Calculated properties

[DFT (PBEsol)] In₂GaAlSe₄ (space group C2, no. 5), biaxially strained by +4.5% in the (001) plane (remark: doubtful: two programs disagree under PBEsol): volume per atom = 28.3 Å³ per atom
[Stillinger-Weber (force field)] Zn2Hg4STe5 (space group P3m1) (remark: without LO-TO splitting): highest phonon wavenumber at q = 0 (without LO–TO splitting) = 386 1/cm
[DFT (r2SCAN)] rock-salt gallium nitride: cell length a = 4.224 Å, D_calc = 7.378 g cm⁻³, average nearest-neighbor distance ⟨dNN⟩ = 2.112 Å, average distance between Ga and its 6 nearest neighbours = 2.112 Å; vs experiment: GaN (hexagonal, P63mc): density 6.1 g/cm³ (293 K)
[DFT (LDA)] SrZnO₂ (strontium zinc oxide) (space group Pnma, no. 62), pressurized to 12 GPa: volume per atom = 11.7 Å³ per atom; vs experiment: SrZnO2 (Pnma) at ambient pressure: volume 13.90 Å³/atom (diffraction)
[DFT (PBEsol)] Zr3PdPt2Zn3In3 (space group Imm2), at 5 GPa: DOS within ~0.4 eV of EF = 0.363 states/eV per atom
[DFT (PBEsol)] ScTiAu4Al2 (space group P4/mmm): lowest optical phonon frequency at Γ (imaginary shown as negative) = 19.67 1/cm
[DSH] LiKHgTe (space group F4̄3m, no. 216): theoretical minimum direct energy gap = 1.735 eV
[DFT (PBEsol)] PtRh₂ (space group Cmcm, no. 63): bulk elastic modulus = 290 GPa; vs experiment: Rh0.66Pt0.33 (fcc solid solution, Fm-3m): bulk modulus 259 GPa (300 K, synchrotron XRD in diamond anvil cell)
[r2SCAN+SOC] Mg₃Pt₂Au (space group P4/mmm, no. 123): volume per atom = 16.0 Å³ per atom
[HISS] CoAu5 (space group Cmmm) (remark: not the ground state): net magnetization = 0.34 Bohr magnetons per atom
[MACE-MPA-0 (machine-learned potential)] TmBi₂Se₄Br (space group P4/mmm, no. 123): formation energy from the elements = -0.80 eV per atom
[DFT (r2SCAN)] CoAu₂CuSn₂ (space group Immm, no. 71) (remark: not the ground state; doubtful): formation energy from the elements = 0.03 eV per atom
[vdW-DF2] ScY₂Ga₂N₅ (space group R3m, no. 160), constrained to the ScIn₂Ga₂N₅ lattice: theoretical minimum direct energy gap = 1.914 eV
[r2SCAN+rVV10] PNO₂F₆ (space group C2/m, no. 12), pressurized to 3 GPa: volume per atom = 10.3 Å³ per atom
[DFT (PBEsol)] Ca₄AuCu (space group I422, no. 97), ε_biax = +2% in the (001) plane, all other strains zero (remark: without LO-TO splitting): highest phonon wavenumber at q = 0 (without LO–TO splitting) = 182 1/cm
[DFT (r2SCAN)] PbCdSnS3 (space group P3m1) (remark: doubtful: it includes the strain energy of another functional's geometry): formation energy from the elements = -0.59 eV per atom
[DFT (r2SCAN)] Na₂YInO₄ (space group P2/m, no. 10): lowest optical phonon frequency at Γ (imaginary shown as negative) = 108.0 1/cm, orientationally averaged electronic relative permittivity εr,∞ = 3.493, direction-averaged n(0) = 1.869
[DFT (r2SCAN)] Sc₂RuIn (space group P4/mmm, no. 123): cell length a = 3.297 Å, c-axis length = 7.117 Å, D_calc = 6.562 g cm⁻³, average nearest-neighbor distance ⟨dNN⟩ = 2.858 Å, minimum first-shell coordination distance d_min of Ru = 2.775 Å, longest Ru bond length in the first coordination shell = 2.775 Å; vs experiment: a = 3.303, c = 7.052 Å (293 K, diffraction)
[AM05] Ba3Sn2O7 (space group Cmmm): theoretical energy gap = 1.88 eV
[SCAN] MgZnHg₂SeTe₃ (space group Pmm2, no. 25): average electron effective mass = 0.05 mₑ
[r2SCAN50] Ag2Zn2AlGaTe6 (space group P1): theoretical energy gap = 3.55 eV
[DFT (r2SCAN)] Al₅Zn (space group P6̄m2, no. 187): room-temperature resistivity = 4.5 μΩ cm
[DFT (PBEsol)] Sr2Fe2OSe2F2 (space group I4/mmm), at 12 GPa: largest on-site spin moment = 2.026 μ_B
[DFT (r2SCAN)] Sr₂P₂O₂S₃ (space group C2/m, no. 12): theoretical minimum direct energy gap = 1.409 eV
[DFT (PBEsol)] In₅AlN₆ (space group P3m1, no. 156): formation energy from the elements = -0.18 eV per atom
[DFT (r2SCAN)] Pb₂O₃ (lead sesquioxide) (space group P2₁/c, no. 14), pressurized to 4 GPa (remark: without LO-TO splitting): highest phonon wavenumber at q = 0 (without LO–TO splitting) = 593 1/cm
[DFT (PBEsol)] Ti2HfSb (space group P4/mmm): volume per atom = 18.6 Å³ per atom
[TASK] Pb6SeTe5 (space group C2/m) (remark: doubtful): hole conductivity effective mass (directional harmonic mean) = 0.133 mₑ
[revTPSS] MgVO₃ (space group Cmcm, no. 63), biaxially strained by +0.8% in the (100) plane: largest on-site spin moment = 0.977 μ_B
[DFT (PBEsol)] Zr₂N₂Se (space group P6₃/mmc, no. 194), ε_biax = +1% in the (0001) plane, all other strains zero: energy relative to the unstrained structure = 3.694 meV atom⁻¹, average of the two in-plane principal stresses (tension taken as positive) = 3.860 GPa
[PET-OMat-S (machine-learned potential)] CoAuBi₃ (space group P2₁/m, no. 11): volume per atom = 25.4 Å³ per atom
[DFT (r2SCAN)] Tc₂As₃P₅ (space group P1, no. 1), constrained to the Mn₂As₃P₅ lattice: average nearest-neighbor distance ⟨dNN⟩ = 2.243 Å, average distance from the Tc site to its 6 nearest neighbors = 2.357 Å